Q: What does r²SCANh give for InAlSSe (space group Pm)?
A: The calculated VBM–CBM gap is 2.21 eV.

Task: estimate the r2SCAN result for potassium indium sulfide (KInS) (space group P21/m) (+2% (001) biaxial strain).
Answer: calculated VBM–CBM gap 1.15 eV

Q: What does PBEsol give for Co2RuAl2 intermetallic (space group C2/m)?
A: The calculated VBM–CBM gap is 0.00 eV.

Q: What does r²SCAN+SOC give for Ag7Sn intermetallic (space group Fm-3m) (+0.5% (111) biaxial strain)?
A: The calculated VBM–CBM gap is 0.00 eV.

Q: What does HSE06 give for Mg4Pd3In intermetallic (space group P4/mmm)?
A: The calculated VBM–CBM gap is 0.00 eV.

Task: estimate the HSE06 result for strontium tin oxide (Sr2SnO4) (space group Pbam) (in the unit cell of Ca2SnO4).
Answer: calculated VBM–CBM gap 4.64 eV
In the lab, unstrained Sr2SnO4 (Cmce) shows an optical gap of 4.6 eV (roughly, at an unstated temperature, by optical absorption).

Q: What does HSE06+D3(BJ) give for AuAsCO (space group P21/m) (in the unit cell of AgAsCO)?
A: The calculated VBM–CBM gap is 1.43 eV.

Task: estimate the evGW@r²SCAN result for 8H-ZnS (+1.6% (11-20) biaxial strain).
Answer: calculated VBM–CBM gap 3.79 eV
In experiments on unstrained ZnS (8H, P63mc), the band gap is 3.83 eV.